Simulation summary

- CsCo2As2 [I4/mmm]: r²SCAN lattice constant a 3.783 Å, lattice constant c 15.05 Å, density 6.176 g/cm³, mean distance to the nearest neighbour 2.560 Å
- tetragonal Mo1 O6 W1 [P4/nmm, tetragonal], (110)-plane biaxial strain: +0.5%: PET-MAD-S 1.6 (machine-learned potential) (remark: without LO-TO splitting) top optical phonon 1015 cm-1
- WTaS2Se2 [P3m1]: PBE+D3(BJ) density of states within about 0.2 eV of the Fermi level 0.432 states/eV per atom
- B1 strontium sulphide, uniaxial [001] strain of +3%, laterally clamped: r²SCAN (remark: without LO-TO splitting) top optical phonon 187 cm-1; vs expt.: unstrained SrS (NaCl type, Fm-3m): zone-centre TO phonon = 194 cm⁻¹
- rhombohedral Ga1 Sb1 Y4 [R-3m, rhombohedral]: PBEsol density 5.291 g/cm³, mean distance to the nearest neighbour 2.961 Å, lattice constant a 4.982 Å, lattice constant c 23.97 Å, mean distance from the Y site to its first shell of neighbours 3.206 Å
- monoclinic Al3 Au1 Li2 O6 [C2/m, monoclinic]: PBE calculated smallest direct gap 2.596 eV
- CdB2CGe [Pmn21]: rSCAN density of states within about 0.2 eV of the Fermi level 0.160 states/eV per atom
- alpha-tellurium(IV) oxide, under uniaxial strain of -3.6% in the [110] direction: r²SCAN volume 15 Å³/atom; vs expt.: unstrained TeO2 (P41212): volume = 14.70 Å³/atom (diffraction)
- trigonal C2 Si1 Ti1 [P3m1, trigonal], (11-20)-plane biaxial strain: +1.6%: PBEsol (remark: without LO-TO splitting) top optical phonon 707 cm-1
- rhombohedral Al1 Ga1 O3 [R3, rhombohedral]: MACE-MPA-0 (machine-learned potential) volume 9 Å³/atom
- tetragonal Al4 Cu1 Ir1 [P4/mmm, tetragonal]: PET-OMAD-S (machine-learned potential) energy of formation -0.3 eV/atom
- trigonal Al1 Ga2 Sb3 [P3m1, trigonal]: PBEsol+D3 volume 29 Å³/atom
- monoclinic Cr1 N3 Ti2 [C2/c, monoclinic]: PW91 (remark: doubtful: it includes the strain energy of another functional's geometry) energy of formation -1.3 eV/atom
- tetragonal Hf1 O6 Pb2 Ti1 [P4mm, tetragonal]: PBE+U volume 14 Å³/atom
- beta-pyrochlore RbOs$_{2}$O$_{6}$, under uniaxial strain of -3% in the [001] direction: PBEsol density 7.236 g/cm³, mean distance to the nearest neighbour 2.032 Å, shortest distance from Os to its first shell of neighbours 1.901 Å, longest distance from Os to its first shell of neighbours 1.922 Å, mean transverse strain 0.900 %
- MnP-type FeP [Pnma]: PBEsol density of states within about 0.2 eV of the Fermi level 0.285 states/eV per atom, largest spin moment on one atom 0.580 μB; vs expt.: ordered moment = 0.37 μB (MnP-type orthorhombic, helimagnetic, for Fe, neutron diffraction)
- Co5Ni [P2/m], -1.5% biaxial strain in the (001) plane: PBEsol (remark: doubtful) energy relative to the unstrained cell 8.236 meV/atom
- tetragonal Al4 As1 Sb3 [I-42m, tetragonal], (001)-plane biaxial strain: -1.2%: SCAN calculated smallest direct gap 1.318 eV
- trigonal Mo2 Se3 Te1 [P3m1, trigonal]: PBE+D3(BJ) lattice constant a 3.331 Å, lattice constant c 12.97 Å, density 7.414 g/cm³, mean distance to the nearest neighbour 2.561 Å, shortest distance from Te to its first shell of neighbours 2.703 Å, longest distance from Te to its first shell of neighbours 2.703 Å
- monoclinic Si4 Ta1 V1 [P2, monoclinic]: PBE largest spin moment on one atom 0.000 μB
- Al2 S1 Se1, ultrathin sheet, fixed Ga$_{2}$SeS cell: LDA lowest optical phonon at the zone centre (negative if imaginary) 70.29 cm⁻¹
- rhombohedral Sb$_{2}$S$_{3}$ (antimony(III) sulfide) [R-3m, rhombohedral]: PBE+D3(BJ) lowest optical phonon at the zone centre (negative if imaginary) 56.34 cm⁻¹
- trigonal Cu1 Ni2 Pb1 [P3m1, trigonal]: PET-OMat-S (machine-learned potential) elastic constant C11 174.7 GPa, elastic constant C12 110.1 GPa, elastic constant C13 90.63 GPa, elastic constant C33 184.9 GPa, elastic constant C44 11.22 GPa
- monoclinic N6 Ti1 Zr5 [C2/m, monoclinic]: PBE density of states within about 0.4 eV of the Fermi level 0.368 states/eV per atom
- cubic potassium niobium oxide: LAK (remark: without LO-TO splitting) top optical phonon 479 cm-1; vs expt.: highest zone-centre phonon = 815 cm⁻¹ (cubic, 1180 K, LO3 mode, IR reflectance)
- hexagonal CrP (chromium monophosphide) [P-6m2, hexagonal]: r²SCAN density of states within about 0.2 eV of the Fermi level 0.470 states/eV per atom, mean Fermi velocity 4.289 10⁵ m/s
- orthorhombic Ba1 O6 Sr1 Zr2 [Amm2, orthorhombic]: PBEsol mean electron mass 0.58 m_e
- clinopyroxene-type lithium metavanadate, under uniaxial strain of -1.5% in the [001] direction: PET-MAD-S 1.6 (machine-learned potential) volume 12 Å³/atom
- tetragonal Ag1 La1 Sb2 [P4/nmm, tetragonal], (100)-plane biaxial strain: -2.4%: LDA (remark: doubtful) density of states within about 0.2 eV of the Fermi level 0.273 states/eV per atom
- orthorhombic Hf1 Si8 Ti3 [C222, orthorhombic], (001)-plane biaxial strain: +1%: PBEsol density of states within about 0.4 eV of the Fermi level 0.349 states/eV per atom, energy relative to the unstrained cell 2.909 meV/atom, mean in-plane stress, positive in tension 3.618 GPa
- CdMgBr2I2 [Pmm2]: PBE+D3(BJ)+SOC calculated band gap 2.2 eV
- hexagonal Co2 Ga1 Ge1 Pt2 [P-6m2, hexagonal]: PBEsol volume 13 Å³/atom